Simulation summary

## Ag2HgSiS4 (I-42m)
DFT (r2SCAN) results
highest phonon frequency: 523 cm-1
highest longitudinal phonon frequency at gamma: 523 cm-1
mean phonon frequency: 198 cm-1
Debye temperature of the mean phonon frequency: 379 K
widest phonon gap: 91 cm-1
zero point energy: 36.7 meV/atom

## sillenite Bi12GeO20
DFT (r2SCAN) results
highest phonon frequency: 709 cm-1
mean phonon frequency: 271 cm-1
Debye temperature of the mean phonon frequency: 520 K
widest phonon gap: 46 cm-1
zero point energy: 50.4 meV/atom
isochoric specific heat at 298 K: 0.237 J/(g K)

## Cu3MgFe2O8 (R-3m)
r2SCAN+U results
remark: may be too low, without LO-TO splitting
highest phonon frequency: 662 cm-1

## SrScAsH2 (Cmcm)
DFT (r2SCAN) results
remark: may be too low, without LO-TO splitting
highest phonon frequency: 1232 cm-1

## Bi2GeS4 (Pnma)
r2SCAN+rVV10 results
highest phonon frequency: 316 cm-1
mean phonon frequency: 153 cm-1
Debye temperature of the mean phonon frequency: 294 K
widest phonon gap: 0 cm-1
zero point energy: 28.5 meV/atom
isochoric specific heat at 298 K: 0.266 J/(g K)

## MgSnSe2 (R-3m)
DFT (r2SCAN) results
highest phonon frequency: 276 cm-1
highest longitudinal phonon frequency at gamma: 275 cm-1
mean phonon frequency: 118 cm-1
Debye temperature of the mean phonon frequency: 225 K
widest phonon gap: 0 cm-1
zero point energy: 21.9 meV/atom

## DyCuS2 (Pnma)
DFT (r2SCAN) results
highest phonon frequency: 369 cm-1
highest longitudinal phonon frequency at gamma: 369 cm-1
mean phonon frequency: 175 cm-1
Debye temperature of the mean phonon frequency: 336 K
widest phonon gap: 43 cm-1
zero point energy: 32.6 meV/atom

## GdFeO3-type TmVO3
r2SCAN+U results
highest phonon frequency: 710 cm-1
highest longitudinal phonon frequency at gamma: 710 cm-1
mean phonon frequency: 351 cm-1
Debye temperature of the mean phonon frequency: 673 K
widest phonon gap: 79 cm-1
zero point energy: 65.3 meV/atom

## EuIr4In2Ge4 (I-42m)
DFT (r2SCAN) results
remark: may be too low, without LO-TO splitting
highest phonon frequency: 314 cm-1

## Yb4OCl6 (P63mc)
DFT (r2SCAN) results
highest phonon frequency: 432 cm-1
highest longitudinal phonon frequency at gamma: 432 cm-1
mean phonon frequency: 154 cm-1
Debye temperature of the mean phonon frequency: 295 K
widest phonon gap: 165 cm-1
zero point energy: 28.6 meV/atom

## willemite (zinc orthosilicate)
DFT (r2SCAN) results
highest phonon frequency: 1005 cm-1
highest longitudinal phonon frequency at gamma: 1005 cm-1
mean phonon frequency: 425 cm-1
Debye temperature of the mean phonon frequency: 814 K
widest phonon gap: 237 cm-1
zero point energy: 79.0 meV/atom
experiment: Debye temperature 815 K (willemite, 298 K, calorimetric, effective value from heat capacity at room temperature)

## CuAl2-type Ta2Ni (I4/mcm)
DFT (r2SCAN) results
highest phonon frequency: 346 cm-1
mean phonon frequency: 161 cm-1
Debye temperature of the mean phonon frequency: 310 K
widest phonon gap: 0 cm-1
zero point energy: 30.0 meV/atom
isochoric specific heat at 298 K: 0.168 J/(g K)

## trinickel boride (Ni3B) (Cmcm)
DFT (r2SCAN) results
highest phonon frequency: 668 cm-1
mean phonon frequency: 280 cm-1
Debye temperature of the mean phonon frequency: 537 K
widest phonon gap: 116 cm-1
zero point energy: 52.1 meV/atom
isochoric specific heat at 298 K: 0.450 J/(g K)

## TaPt3 (Pmmn)
DFT (r2SCAN) results
highest phonon frequency: 183 cm-1
mean phonon frequency: 122 cm-1
Debye temperature of the mean phonon frequency: 235 K
widest phonon gap: 0 cm-1
zero point energy: 22.7 meV/atom
isochoric specific heat at 298 K: 0.126 J/(g K)

## NaBaZrF7 (Pnma)
DFT (r2SCAN) results
highest phonon frequency: 561 cm-1
highest longitudinal phonon frequency at gamma: 561 cm-1
mean phonon frequency: 252 cm-1
Debye temperature of the mean phonon frequency: 483 K
widest phonon gap: 11 cm-1
zero point energy: 46.8 meV/atom

## ZnGeF4 (C2/c)
r2SCAN+rVV10 results
highest phonon frequency: 566 cm-1
highest longitudinal phonon frequency at gamma: 564 cm-1
mean phonon frequency: 231 cm-1
Debye temperature of the mean phonon frequency: 443 K
widest phonon gap: 0 cm-1
zero point energy: 42.9 meV/atom

## RuSi4P4 (P1)
DFT (r2SCAN) results
highest phonon frequency: 534 cm-1
highest longitudinal phonon frequency at gamma: 534 cm-1
mean phonon frequency: 329 cm-1
Debye temperature of the mean phonon frequency: 631 K
widest phonon gap: 9 cm-1
zero point energy: 61.2 meV/atom

## nickel thiophosphate (NiPS3) (C2/m)
r2SCAN+rVV10 results
highest phonon frequency: 596 cm-1
highest longitudinal phonon frequency at gamma: 596 cm-1
mean phonon frequency: 271 cm-1
Debye temperature of the mean phonon frequency: 519 K
widest phonon gap: 108 cm-1
zero point energy: 50.3 meV/atom
experiment: Debye temperature 210 K (layered van der Waals honeycomb, single crystal, calorimetric, specific heat)

## ZnNiCoF6 (P-31c)
r2SCAN+U results
highest phonon frequency: 509 cm-1
highest longitudinal phonon frequency at gamma: 506 cm-1
mean phonon frequency: 273 cm-1
Debye temperature of the mean phonon frequency: 525 K
widest phonon gap: 0 cm-1
zero point energy: 50.9 meV/atom

## CaAu2(SO4)4 (C2/m)
DFT (r2SCAN) results
highest phonon frequency: 1373 cm-1
highest longitudinal phonon frequency at gamma: 1350 cm-1
mean phonon frequency: 504 cm-1
Debye temperature of the mean phonon frequency: 966 K
widest phonon gap: 135 cm-1
zero point energy: 93.7 meV/atom

## FrK4H5 (C2/m)
r2SCAN+rVV10 results
highest phonon frequency: 829 cm-1
highest longitudinal phonon frequency at gamma: 821 cm-1
mean phonon frequency: 336 cm-1
Debye temperature of the mean phonon frequency: 645 K
widest phonon gap: 188 cm-1
zero point energy: 62.5 meV/atom

## Mg3Al2N4 (C2/c)
DFT (r2SCAN) results
highest phonon frequency: 867 cm-1
highest longitudinal phonon frequency at gamma: 867 cm-1
mean phonon frequency: 437 cm-1
Debye temperature of the mean phonon frequency: 839 K
widest phonon gap: 0 cm-1
zero point energy: 81.3 meV/atom

## NaAcS2 (I41/amd)
r2SCAN+rVV10 results
highest phonon frequency: 321 cm-1
highest longitudinal phonon frequency at gamma: 321 cm-1
mean phonon frequency: 150 cm-1
Debye temperature of the mean phonon frequency: 289 K
widest phonon gap: 0 cm-1
zero point energy: 28.0 meV/atom

## GdNbO4 (C2/c)
DFT (r2SCAN) results
highest phonon frequency: 833 cm-1
highest longitudinal phonon frequency at gamma: 825 cm-1
mean phonon frequency: 355 cm-1
Debye temperature of the mean phonon frequency: 681 K
widest phonon gap: 51 cm-1
zero point energy: 66.0 meV/atom